r2SCAN+U gives orthorhombic I TiO₂ a ΔEf of -3.2 eV per atom. Experimentally, it has a formation enthalpy of -941.8 kJ/mol (brookite, 298 K).
r2SCAN with the gap of HSE06, with independent particles predicts that nitratine (NaNO₃) has a film k at 193 nm of 0.19 and an index of refraction of the film at 193 nm of 2.21.
the Bethe-Salpeter equation for an X-ray absorption spectrum (on r2SCAN's bands) gives K₂AlOHF₅ (P2, monoclinic) a σ_abs at the first O K-edge XAS peak (BSE) of 6.10 Mb.
r2SCAN meta-GGA predicts that Al₂O (Fm-3m, cubic) has a ΔEf of 0.3 eV per atom.
r2SCAN+rVV10 predicts that HP-Bi2O3 (P31c) has a volume of 15 Å3/atom. As measured, Bi2O3 (P-421c) has a volume of 16.88 Å³/atom (diffraction).
r2SCAN meta-GGA gives cubic antiperovskite Ca₃BiN (1 1 0) an ionization potential (IP) of 2.0 eV.
r2SCAN+rVV10 predicts that BaZnSnAs (I4/mmm) has a net magnetization of 0.0 μB/atom.
r2SCAN+rVV10 gives Ag₂HgGeS₄ (1 0 0) (I-4, tetragonal) a surface energy per unit area of 0.5 J/m².
r2SCAN, from the optical spectrum gives AgPbO₂ (R-3m, rhombohedral) a conduction-electron plasma energy of 2.43 eV.
r2SCAN meta-GGA predicts that Li₄NbO₄ (P2/c, monoclinic) (wavelength: 633, thickness: 10) has a lowest of the three principal plasma energies of 0.86 eV, a ratio of the second-largest to the largest principal plasma energy of 0.97, a transparency bandwidth above the lowest plasmon energy of 2.98 eV, a reflectivity at 633 nm of 8 %, a localised surface plasmon Q factor (−ε1/ε2) for 633 nm light of 0.00 and a L* colour parameter of 23.
r2SCAN+rVV10 gives CsSbS2 (C2/c) a calculated energy band gap of 2.0 eV.
r2SCAN+U gives Cd₂FeNbO₆ (R3, rhombohedral) a ΔEf of -2.0 eV per atom.
r2SCAN meta-GGA predicts that Ti₂MoC₂ (C2/m, monoclinic) has a bulk modulus K of 196 GPa.
r2SCAN+rVV10 predicts that Mg₂Zn₂Te₃I₂ (I-4m2, tetragonal) has a volume of 33 Å3/atom.
HSE06 hybrid DFT predicts that RuRh₂Si₄ (I4₁/a, tetragonal) has a calculated energy band gap of 0.4 eV.
r2SCAN meta-GGA gives FeAl₄N₅ (I-4, tetragonal) a ΔEf of -1.3 eV per atom.